[DFT (PBEsol)] W2Ni3Co3 (Amm2): formation energy = -0.11 eV/atom
[LDA+U] Gd2O3 (P-4m2): net magnetic moment = 2.80 μB/atom
[DFT-LDA] WC-type MoP, at a pressure of 2.5 GPa: volume = 13.9 Å³/atom; vs observed: MoP (P-6m2) at ambient pressure: volume = 14.35 Å³/atom (diffraction)
[DFT (PBEsol)] TiMo (Cmmm) (remark: without LO-TO splitting): highest zone-center phonon frequency = 237 cm-1
[DFT (PBEsol)] ordered Na0.25Li0.75H (Pmmm), -1.5% isotropic strain within the (100) plane: volume = 9.3 Å³/atom
[DFT (PBEsol)] L12 Ni3Al, uniaxially strained by +1.6% along [001]: net magnetic moment = 0.17 μB/atom; vs observed: unstrained Ni3Al (L12, Pm-3m): saturation moment per atom = 0.0575 μB
[DFT (PBEsol)] CrCuSeTe (P3m1), uniaxially strained by -1.6% along [0001]: calculated band gap = 0.00 eV
[r2SCAN meta-GGA] MgCr2O4 (I4_1/amd), +1% isotropic strain within the (001) plane: net magnetic moment = 0.00 μB/atom
[DFT (PBEsol)] ordered Mg0.25Hg0.25Zn0.5O (P3m1), [0001], [1-100] shear strain component = +6.75%: calculated band gap = 0.15 eV
[DFT-LDA] α-Ge3N4, +3% isotropic strain within the (0001) plane (remark: doubtful): hole mass (harmonic mean over directions) = 1.267 m_e, energy relative to the unstrained cell = 23.91 meV/atom
[DFT-LDA] MoSe2, two-dimensional structure, in-plane uniaxial ε = -1.2%, ⊥ shortest lattice translation: hole mass (harmonic mean over directions) = 0.650 m_e, energy relative to the unstrained cell = 1.651 meV/atom, uniaxial stress, positive in tension = -1.451 N/m
[PET-OMat-S (machine-learned potential)] ordered CdSe0.5Te0.5 (P3m1), -3% isotropic strain within the (0001) plane: lowest optical phonon at the zone centre (negative if imaginary) = 29.13 cm⁻¹
[DFT (PBEsol)] HfTi3N4 (Cmmm), +1% biaxial strain in the (001) plane: longest distance from Hf to its first shell of neighbours = 2.198 Å, strain normal to the (001) plane = -0.644 %
[DFT (PBE)] Ba3Ti2SnO9 (Cmmm), +2% biaxial strain in the (001) plane: longest distance from O to its first shell of neighbours = 2.152 Å, strain normal to the (001) plane = -1.334 %
[r2SCAN meta-GGA] SnO, two-dimensional structure, uniaxial Δa/a0 = +4.8%, with a the shortest lattice vector: calculated smallest direct gap = 3.607 eV
[rSCAN] body-centered cubic Mo: elastic constant C44 = 104.7 GPa, Poisson's ratio (Hill average) = 0.302, longitudinal speed of sound in a polycrystal = 6.591 km/s, transverse speed of sound in a polycrystal = 3.511 km/s, elastic Debye temperature = 467.2 K; vs observed: C44 = 110 GPa (single crystal, 293 K, ultrasonic), Poisson's ratio = 0.31 (polycrystal, 295 K), longitudinal speed of sound = 6.29 km/s (293 K), transverse speed of sound = 3350 m/s (bcc), Debye temperature = 380 K (bcc, 298 K)
[DFT (PBE)] MnNiO2 (Fd-3m) (remark: not the ground state; doubtful): net magnetic moment = 1.18 μB/atom
[r2SCAN meta-GGA] Fe2VO3F3 (Pmn21): largest spin moment on one atom = 3.700 μB
[DFT (PBE)] Ga3AlP4 (Cm), -1.5% biaxial strain in the (001) plane (remark: doubtful): mean electron effective mass = 0.20 m_e
[r2SCAN meta-GGA] TiCo6Ge3Si3 (P-6m2): formation energy = -0.34 eV/atom
[DFT (PBE)] AlGaZnO4 (R3m), uniaxially strained by -1.5% along [11-20]: calculated smallest direct gap = 1.754 eV
[DFT (PBE)] hcp Sn (P63/mmc), at 3 GPa: volume = 26.2 Å³/atom; vs observed: Sn (I41/amd) at ambient pressure: volume = 27.06 Å³/atom (298 K, diffraction)
[DFT (PBEsol)] TaMoSe4, two-dimensional structure, in-plane εxx = εyy = -1.2%: calculated band gap = 0.00 eV
[DFT-LDA] TaTiO4 (Cmmm): density of states within about 0.2 eV of the Fermi level = 0.587 states/eV per atom, largest spin moment on one atom = 0.000 μB